La4Mn3RuSi4 [Pmm2] was studied in MS2, where its average DOS within approximately ±0.4 eV of the Fermi level equals 0.626 states/eV per atom, its degree of spin polarisation around EF equals -44.56 % and its largest atomic spin magnetic moment equals 2.553 μ_B. PbSb2Te4 [R-3m] (ε_biax = +4.5% in the (0001) plane) was studied in LDA (remark: doubtful: the gap is so narrow that the bands may be crossed or inverted), where its calculated smallest valence-to-conduction band gap at the same k-point equals 0.025 eV. Within LDA, B2 nickel monoaluminide is found to have a c44 of 134.8 GPa, a Hill-averaged Poisson ratio of 0.298, a longitudinal acoustic velocity (polycrystalline average) of 6.849 km s⁻¹, a shear sound speed (polycrystalline) of 3.673 km s⁻¹ and a ΘD (elastic) of 543.3 K. When it is measured, the C44 is 116.8 GPa (single crystal) and the Poisson's ratio is 0.307. arsenic trioxide (As2O3) [Pccn] was studied in PBEsol, where its mean atomic volume equals 15.5 A^3/atom. As measured, As2O3 (P21/c) has a volume of 16.56 Å³/atom (diffraction). Within PBE, GeSc2Se2Te2 [I-4m2] (ε_biax = +1.6% in the (001) plane) is found to have a strain-induced change in total energy of 5.227 meV/atom and a ⟨σ∥⟩ (tension positive) of 2.069 GPa. Within PET-OMat-S (machine-learned potential), vacancy-ordered double perovskite cesium tin(IV) iodide (remark: without LO-TO splitting) is found to have a top zone-centre optical mode of 147 cm⁻¹. BaInNaP2 [P-4m2] was studied in LDA (remark: doubtful), where its average DOS within approximately ±0.2 eV of the Fermi level equals 0.334 states/eV per atom. Within PBE, a sheet of Ge2SbAlS5 (-1.6% biaxial strain in its plane) is found to have a strain-induced change in total energy of 4.529 meV/atom and an average in-plane stress (tensile positive) of -3.428 N/m.